Computed values

* CsTl₂Cl₆ (Fd3̄m, cubic): HSEsol cell volume per atom 36.8 Å3/atom
* Rb₂PdI₂Br₄ (I4/mmm, tetragonal): HSEsol cell volume per atom 33.5 Å3/atom [lab value: volume 35.45 Å³/atom (diffraction)]